How well do first-principles methods describe ThRh2 (P63/mmc)?

Volume. Calculations give 18.93 Å³/atom with r2SCAN, 18.9 Å³/atom with r²SCAN+SOC, 19.31 Å³/atom with MACE-MPA-0 (machine-learned potential), 19.23 Å³/atom with PBE, 19.31 Å³/atom with optB88-vdW, 19.28 Å³/atom with PET-OMat-S (machine-learned potential) and 18.4 Å³/atom with PBEsol. Experiment gives 18.09 Å³/atom (diffraction).

Lattice constant c. Calculations give 5.927 Å with r2SCAN. Measurements give 5.849 Å (Ni2In type).

Lattice constant a. Calculations give 4.704 Å with r2SCAN. Measurements give 4.629 Å (diffraction).